Computed values

Crystal; Symmetry; System; observed; Theory; Computed band gap [eV]
AlNa2H5; P4/mmm; -; -; r²SCAN0; 3.97
Sb4MnSe8; R-3m; +2.4% biaxial strain in the (0001) plane, other dimensions held; -; HSE06; 0.00
Pb3CdS2Se2; R3m; -2.25% biaxial strain in the (11-20) plane; -; PBEsol; 0.31
beta-quartz GeO2; P6222; -; GeO2 (rutile, P42/mnm): band gap 4.68 eV; rev-vdW-DF2; 3.33
ZnHg2Sb2; P3m1; biaxial ε∥ = +1%, (0001) plane; -; LDA; 0.00
RuBi2; C2/m; -; -; HSE06; 0.00
C12H12N2Te2; P-1; +2.4% [001] uniaxial strain; -; DD-RSH-CAM; 3.11
Ir2Nb3Hf3; Pmm2; -; -; HISS; 0.00
tetradymite-type Sb2SeTe2; R-3m; -; band gap 0.34 eV (296 K, optical transmission); vdW-DF3-opt2; 0.00
Mg7Tl; P-6m2; -; -; HSE06; 0.00
C6H18Br2N2Pd; C2/m; at the lattice parameters of C6H18Cl2N2Pd; -; r²SCAN+rVV10; 2.29
SrO2; Pnma; biaxial ε∥ = +0.5%, (010) plane; -; DD-r²SCANH; 6.35
Sc3Sb2Te; P-3m1; -; -; r2SCAN; 0.00
TiZr4YGe4; P4/m; -; -; r2SCAN; 0.00
Cu4AgTa; F-43m; at the lattice parameters of TaRhCu4; -; HSE06; 0.00
Pb4GeSTe4; I4mm; -; -; PBEsol; 0.31
Y6Ir4AgAu; I4/mmm; -; -; HSEsol; 0.00
IrAlF6; R-3; -; -; vdW-DF3-opt1; 2.25
Mo3Te4; R-3; -0.8% biaxial strain in the (11-20) plane; unstrained Mo3Te4 (hR15, R-3): band gap 0 eV (a metal, no gap); HSE06; 0.00
MnPtNi2; P4/mmm; -; -; HSE06; 0.00
MoV2Ge2; P4/mbm; ε_biax = +2% in the (110) plane, all other strains zero; -; HSEsol; 0.00
Mg3HgZn4Se8; P3m1; -; -; HSE06; 1.54
delafossite AgLuO2; R-3m; -; -; HSE06; 3.53
HgNi2AgSc4; R-3m; -; -; HISS; 0.00